Computed values

| Crystal | Symmetry | Case | Theory | Band gap by PBEsol+U+V [eV] | experiment |
|---|---|---|---|---|---|
| Mn3Ca2O8 | C2/m, #12 | element: Mn | PBEsol+U+V (U and V by linear response) | 1.92 | - |
| NbTeI3 | P2/c, #13 | element: Nb | PBEsol+U+V (U and V by linear response) | 1.09 | - |
| Li5Fe3O8 | C2 | element: Fe | PBEsol+U+V (U and V by linear response) | 0.52 | - |
| Rb3Cr4F12 | R-3 | element: Cr | PBEsol+U+V (U and V by linear response) | 3.63 | - |
| Cr(OH)2 | C2/m | element: Cr | PBEsol+U+V (U and V by linear response) | 2.97 | - |
| MnF3 | P312 | element: Mn | PBEsol+U+V (U and V by linear response) | 2.57 | - |
| PaMnF7 | Imma, #74 | element: Mn | PBEsol+U+V (U and V by linear response) | 2.40 | - |
| InMn2O4 | Imma, #74 | element: Mn | PBEsol+U+V (U and V by linear response) | 1.35 | - |
| ZrFeF6 | P-1, #2 | - | PBEsol+U+V (U and V by linear response) | 5.62 | - |
| FeCa4O5 | Cm, #8 | element: Fe | PBEsol+U+V (U and V by linear response) | 3.17 | - |
| Ni5F12 | Cmmm | element: Ni | PBEsol+U+V (U and V by linear response) | 1.23 | - |
| alpha-diiron trioxide | R-3c, #167 | element: Fe | PBEsol+U+V (U and V by linear response) | 3.01 | band gap = 2.5 eV (corundum, photoemission spectroscopy) |
| MnRb2F5 | P4/mmm, #123 | element: Mn | PBEsol+U+V (U and V by linear response) | 3.49 | - |
| AlCrO3 | R-3 | element: Cr | PBEsol+U+V (U and V by linear response) | 4.66 | - |
| kutnohorite CaMnC2O6 | - | - | PBEsol+U+V (U and V by linear response) | 4.50 | - |
| ferric antimonate | I41md, #109 | element: Fe | PBEsol+U+V (U and V by linear response) | 1.41 | - |
| VAlLiF6 | P-31c, #163 | element: V | PBEsol+U+V (U and V by linear response) | 5.40 | - |
| nickel(III) fluoride | R-3, #148 | element: Ni | PBEsol+U+V (U and V by linear response) | 1.97 | - |
| Co3P2O10H2 | P-1, #2 | element: Co | PBEsol+U+V (U and V by linear response) | 2.24 | - |